Benchmark for Na2BaMgP2O8 (P-3)

Lattice constant a. Calculations give 5.352 Å with PBE, 5.306 Å with HSE06 and 5.3 Å with r2SCAN. Measurements give 5.304 Å (diffraction).

Lattice constant c. Calculations give 6.966 Å with r2SCAN, 7.069 Å with PBE and 7.004 Å with HSE06. In the lab it is 6.992 Å (diffraction).

Volume. Calculations give 12.1 Å³/atom with PET-MAD-S 1.6 (machine-learned potential), 12.25 Å³/atom with MACE-MPA-0+D3(BJ) (machine-learned potential), 12.13 Å³/atom with the RPA on the volume (on PBEsol's orbitals), 12.53 Å³/atom with PBE and 12.1 Å³/atom with r2SCAN. In the lab it is 12.17 Å³/atom (diffraction).